Q: What does DFT (PBEsol) give for Nb2Se5 (space group No. 43)?
A: The density is 4.736 g/cm3, the ⟨dNN⟩ is 2.443 Å, the lattice constant a is 9.534 Å, the b is 20.70 Å, the cell parameter along the c axis is 8.254 Å and the average Se-site bond length (first coordination sphere) is 2.484 Å.

Q: What does DFT (r2SCAN) give for V3Mo3Sn2 (space group No. 155)?
A: The density is 8.971 g/cm3, the ⟨dNN⟩ is 2.568 Å, the lattice constant a is 7.096 Å, the cell parameter along the c axis is 8.635 Å and the ⟨d⟩ from the Sn site to its 12 NNs is 2.801 Å.

Measurements on YAgTe2 (P-421m) find a density of 6.45 g/cm³ (tetragonal, AgGdTe2 type, X-ray) and a = 7.149, c = 4.593 Å (low-temperature tetragonal, powder XRD).
Task: estimate the DFT (r2SCAN) result for YAgTe2 (space group No. 113).
Answer: density 6.266 g/cm3, ⟨dNN⟩ 2.931 Å, lattice constant a 7.163 Å, cell parameter along the c axis 4.669 Å and mean nearest-neighbour (NN) distance of tellurium for a coordination number of 5 3.007 Å

Q: What does DFT (r2SCAN) give for In2GaP2As (space group Cm)?
A: The density is 4.900 g/cm3, the ⟨dNN⟩ is 2.450 Å, the lattice constant a is 13.65 Å, the b is 4.100 Å, the cell parameter along the c axis is 5.837 Å and the cell angle beta (conventional cell) is 115.2 degrees.

Task: estimate the DFT (r2SCAN) result for Nb5W3 (space group No. 123).
Answer: density 12.34 g/cm3, ⟨dNN⟩ 2.786 Å, lattice constant a 3.238 Å, cell parameter along the c axis 13.04 Å and average Nb-site bond length (first coordination sphere) 2.980 Å

Q: What does r2SCAN+D3(BJ) give for BaAu2Te2 (space group No. 164)?
A: The density is 8.536 g/cm3, the ⟨dNN⟩ is 2.886 Å, the lattice constant a is 4.713 Å, the cell parameter along the c axis is 7.952 Å and the ⟨d⟩ from the Ba site to its 12 NNs is 3.557 Å.

Task: estimate the DFT (r2SCAN) result for AuAgCu2 (space group No. 139).
Answer: density 12.41 g/cm3, ⟨dNN⟩ 2.684 Å, lattice constant a 4.051 Å, cell parameter along the c axis 7.042 Å and ⟨d⟩ from the Au site to its 12 NNs 2.744 Å

Q: What does DFT (r2SCAN) give for KAg2PTe4 (space group I-42m)?
A: The density is 5.097 g/cm3, the ⟨dNN⟩ is 2.693 Å, the lattice constant a is 7.384 Å, the cell parameter along the c axis is 9.514 Å and the average Te-site bond length (first coordination sphere) is 2.474 Å.